Computed values

Formula; Space group; measured; Method; Result
antifluorite Rh₂P; -; -; DFT (PBEsol); heat of formation -0.82 eV atom⁻¹
wolframite-type ScTaO4; P2/c; -; r2SCAN meta-GGA; atomic volume 11.7 Å3/atom
ScTc₃C; Pm3̄m, cubic; -; r2SCAN meta-GGA; "largest site-resolved magnetic moment 0.51 Bohr magnetons; saturation magnetic polarisation J_s 0.39 T; magnitude of the spin polarization at the Fermi level 12 %; ferromagnetic stabilization energy relative to the lowest competing magnetic order 27.9 meV per magnetic atom"
ordered Hg₀.₅Cd₀.₅O; R3̄m, rhombohedral; Hg0.5Cd0.5O (C2/m): volume = 15.04 Å³/atom (diffraction); r²SCAN+rVV10; atomic volume 16.1 Å3/atom
ScHfBeAl₃; R3̄m, rhombohedral; -; r2SCAN meta-GGA; heat of formation -0.43 eV atom⁻¹
TaO₂(OH); Ima2, orthorhombic; -; r²SCAN+rVV10; heat of formation -2.47 eV atom⁻¹
TlCuTe; Pnma, orthorhombic; -; HSE06 hybrid DFT; theoretical direct gap E_g^dir 1.29 eV
NaTi₂Ni₃Sb₃; Imm2, orthorhombic; -; HSE06 hybrid DFT; theoretical direct gap E_g^dir 1.16 eV
NaCe₂N₃; Immm, orthorhombic; -; HSE06 hybrid DFT; theoretical band gap 2.25 eV
Bi₂Te₃; R3m, rhombohedral; Bi2Te3 (R-3m): volume = 33.87 Å³/atom (diffraction); rev-vdW-DF2; atomic volume 35.1 Å3/atom
Sr₂RhH₆; Fm3̄m, cubic; -; r2SCAN meta-GGA; magnetization M 0.00 μ_B/atom
NaLuS₂; R3̄m, rhombohedral; -; a calculation of effective masses (r²SCAN on HSE06's structure, without spin-orbit coupling); "effective hole mass m_h* along the direction of smallest mass 0.60 mₑ; effective hole mass m_h* along the direction of largest mass 4.83 mₑ; separation ΔE between the top valence band and the next lower band at the hole band edge 0.00 eV; minimum energy separation to the next conduction band for states near the CBM 2.69 eV; smallest energy separation to the next band among states near the valence band maximum 0.00 eV; mean m* of the heavier charge carrier (r²SCAN) 0.85 mₑ"